Calculated properties

formula; symmetry; system; theory; volume per atom [A^3/atom]; measured
MnTiO4; Pmc21; -; r²SCAN+U; 10.8; -
XeCl2; I4/mmm; -; r2SCAN; 47.5; -
Hg2 S1 Te1; I-42d, #122; -; r2SCAN; 30.6; -
ThIrSb; P63mc; -; r2SCAN; 24.1; -
Al4 Na1 Si4 Y1; P4/mmm, #123; no spin; r2SCAN; 18.2; -
Ac1 Cd2; Imma, #74; -; r2SCAN; 29.6; -
Bi3 Dy1 O13 Pb1 Si3; P-3, #147; -; r2SCAN; 13.7; -
Cu1 Ga1 Ge2 Te6; C222, #21; -; HSE06; 31.0; -
CsCl-type MgPd; Pm-3m, #221; -; r2SCAN; 15.7; volume 15.19 Å³/atom (diffraction)
B6 Sc1 Y1 Zr1; P6mm, #183; -; r2SCAN; 10.8; -
TiVFe4Si2; P4/mmm; -; r2SCAN; 11.2; -
Y2BiTe3; P-4m2; -; r²SCAN+rVV10; 29.3; -
Al4 B4 Be3 Mg1; P-43m, #215; no spin; r2SCAN; 11.1; -
Ge10 Mo4 Nb1; I4/mmm, #139; -; r2SCAN; 15.3; -
BaTaN2; P4/nmm; -; PBEsol; 16.7; -
B6 Be1 Sc4; Cmmm, #65; -; r2SCAN; 11.2; -